At the r2SCAN level, HfIn₆ (No. 225) shows a density of 8.226 g/cm³, a mean distance to the nearest neighbour of 3.140 Å, a lattice constant a of 8.881 Å and a mean distance from the Hf site to its 12 nearest neighbours of 3.140 Å. According to r2SCAN, NbNi2Al (P4/mmm) has a density of 7.668 g/cm³, a mean distance to the nearest neighbour of 2.513 Å, a lattice constant a of 2.770 Å, a lattice constant c of 6.695 Å and a mean distance from the Ni site to its 13 nearest neighbours of 2.666 Å. According to PBEsol, Ag2CuMg (Pmm2) has a density of 7.991 g/cm³, a mean distance to the nearest neighbour of 2.730 Å, a lattice constant a of 2.969 Å, a lattice constant b of 3.664 Å, a lattice constant c of 5.800 Å and a mean distance from the Mg site to its 14 nearest neighbours of 2.948 Å. According to r2SCAN, RbSnH (No. 11) has a density of 3.705 g/cm³, a mean distance to the nearest neighbour of 2.146 Å, a lattice constant a of 5.668 Å, a lattice constant b of 4.682 Å, a lattice constant c of 7.476 Å and a β of the conventional cell of 112.0 °. According to r2SCAN, TiRuRhSn (No. 216) has a density of 9.928 g/cm³, a mean distance to the nearest neighbour of 2.720 Å, a lattice constant a of 6.282 Å and a mean distance from the Sn site to its 8 nearest neighbours of 2.720 Å. According to r2SCAN, Ba₄MgS₅ (No. 166) has a density of 4.106 g/cm³, a mean distance to the nearest neighbour of 3.070 Å, a lattice constant a of 4.373 Å, a lattice constant c of 53.77 Å and a mean distance from the S site to its 6 nearest neighbours of 3.103 Å. According to r2SCAN, CdNi (R-3m) has a density of 9.367 g/cm³, a mean distance to the nearest neighbour of 2.638 Å, a lattice constant a of 4.989 Å, a lattice constant c of 12.67 Å and a mean distance from the Cd site to its first shell of neighbours of 2.927 Å. At the r2SCAN level, K₂ZnGeO₄ (No. 82) shows a density of 3.843 g/cm³, a mean distance to the nearest neighbour of 2.024 Å, a lattice constant a of 5.700 Å, a lattice constant c of 7.452 Å and a mean distance from the Zn site to its 4 nearest neighbours of 1.957 Å. At the r2SCAN level, LaNi₂Ga₂ (No. 139) shows a density of 7.451 g/cm³, a mean distance to the nearest neighbour of 2.549 Å, a lattice constant a of 4.227 Å, a lattice constant c of 9.871 Å and a mean distance from the Ni site to its 4 nearest neighbours of 2.374 Å. According to r2SCAN, Rh₃Ir (No. 221) (-3% uniaxial strain along [001]) has a density of 15.20 g/cm³, a mean distance to the nearest neighbour of 2.668 Å, a shortest distance from Ir to its first shell of neighbours of 2.668 Å, a longest distance from Ir to its first shell of neighbours of 2.721 Å and a mean transverse strain of 0.989 %. At the r2SCAN level, Ba2SrInC (P4/mmm) shows a density of 4.672 g/cm³, a mean distance to the nearest neighbour of 3.013 Å, a lattice constant c of 5.654 Å and a mean distance from the C site to its 6 nearest neighbours of 2.791 Å. At the r2SCAN level, Ga2Al3As4N (R3m) shows a density of 4.402 g/cm³, a mean distance to the nearest neighbour of 2.281 Å, a lattice constant a of 3.849 Å, a lattice constant c of 47.11 Å and a mean distance from the N site to its 4 nearest neighbours of 2.173 Å. At the HSE06 level, Hf₃GeO₈ (No. 47) shows a density of 8.613 g/cm³, a mean distance to the nearest neighbour of 2.011 Å, a lattice constant a of 3.144 Å, a lattice constant b of 6.677 Å, a lattice constant c of 6.761 Å and a mean distance from the Hf site to its 6 nearest neighbours of 2.071 Å. According to r2SCAN+D3(BJ), Hf₂TiSe₆ (No. 148) has a density of 6.721 g/cm³, a mean distance to the nearest neighbour of 2.595 Å, a lattice constant a of 6.387 Å, a lattice constant c of 18.44 Å and a mean distance from the Ti site to its 6 nearest neighbours of 2.578 Å. At the r2SCAN level, AgSi (No. 71) shows a density of 6.320 g/cm³, a mean distance to the nearest neighbour of 2.492 Å, a lattice constant a of 2.716 Å, a lattice constant b of 4.206 Å, a lattice constant c of 12.51 Å and a mean distance from the Ag site to its 11 nearest neighbours of 2.985 Å. At the r2SCAN level, PtBa (No. 194) shows a density of 9.084 g/cm³, a mean distance to the nearest neighbour of 2.991 Å, a lattice constant a of 5.041 Å, a lattice constant c of 5.522 Å and a mean distance from the Ba site to its 6 nearest neighbours of 3.221 Å. In experiments on PtBa (P63/mmc), a = 5.057, c = 5.42 Å (293 K, diffraction).